HSE06 predicts that a neutral Vac(Cu) center (site 1 of 2) in Pd2Cu3 (space group C2/m) (30-atom supercell) has a density of states within about 0.4 eV of the Fermi level of 0.207 states/eV per atom.
r2SCAN+rVV10 predicts that Ti4CoPd (space group P4/mmm) has a density of states within about 0.4 eV of the Fermi level of 0.718 states/eV per atom, a spin polarisation near the Fermi level of 5.21 % and a largest spin moment on one atom of 1.226 μB.
r2SCAN+rVV10 gives a neutral Co(Cu) center in NbCo4Cu (space group F-43m) (24-atom supercell, referenced to the pure elements) a formation energy of -0.07 eV.
PBEsol predicts that a neutral Vac(O) center in BaLaAl2O6 (space group Fm-3m) (40-atom supercell, referenced to the pure elements) has a formation energy of 0.41 eV.
PBEsol predicts that La2ZnRhO6(010) surface (space group P2_1/c) (d_slab = 5.7 Å) has a magnetic moment of 0.10 μB per atom.
r2SCAN predicts that V2Mo2Si7Ge (space group Cm) has a volume of 13.2 Å³ per atom.
r2SCAN gives a neutral Vac(Fe) center in Mg2FeRh4Ge (space group P4/mmm) (32-atom supercell, referenced to the pure elements) a formation energy of 2.71 eV.
MACE-MPA-0 (machine-learned potential) predicts that RuSi7Ge8 (space group Cm) (close pair) has an interaction energy of the pair (negative for attraction) of -0.494 eV.
PBEsol predicts that a P(In) center in indium bismuthide (space group P4/nmm) (substituted fraction x = 1/16) has a substitution energy of 0.76 eV.
r2SCAN predicts that Ir4CuAlGa2 (space group Amm2) has a volume of 13.4 Å³ per atom.
EAM (force field) predicts that CoNi2Pt2Pd (space group I-4m2) has a volume of 12.7 Å³ per atom.
r2SCANh gives a P(Ga) center in chalcopyrite silver gallium telluride (substituted fraction x = 1/8) a calculated widest gap near the Fermi level of 1.044 eV and a calculated gap between filled and empty levels of 1.044 eV. As measured, undoped AgGaTe2 (I-42d) has a band gap of 1.15 eV.